wurtzite AlN (space group P63mc), +1.5% uniaxial strain along [11-20], other dimensions held | GLLB-SC | computed minimum direct energy gap: 6.229 eV; vs lab value: unstrained AlN (P63mc): band gap 6.28 eV
Pb$_2$SeTe (space group C2/m), ordering with P2/m symmetry, 50% of pairs unlike | GFN1-xTB (tight binding) | energy difference ΔE with respect to the R$\bar{3}$m ordered configuration: 0.004 meV atom⁻¹
WSe2, sheet, on the lattice of TiSe2 | HSE06 hybrid DFT (remark: doubtful: the run may have ended in a false, metastable or unconverged electronic or spin state) | computed electronic band gap: 0.00 eV
Cr$_2$Mo$_4$B (space group Fd$\bar{3}$m) | DFT (PBE) | net magnetic moment μ: 0.00 μB per atom
Zn$_4$CdO$_5$ (space group Imm2), lattice fixed to that of MgZn$_4$O$_5$ | DFT (PBEsol) | computed electronic band gap: 0.29 eV
Y2AuO4 (space group I4/mmm) | DFT (PBEsol) | V/N: 13.3 Å³/atom
stishovite (SiO$_2$) (space group P4$_2$/mnm), P = 8 GPa | PET-OMAD-S+D3(BJ) (machine-learned potential) | V/N: 7.6 Å³/atom; vs lab value: SiO2 (P42/mnm) at ambient pressure: volume 7.77 Å³/atom (300 K, diffraction)
Fe$_3$GeS$_4$O (space group P$\bar{6}$m2), (0001) biaxial strain, ε = +2.4% | DFT (PBE) | net magnetic moment μ: 1.30 μB per atom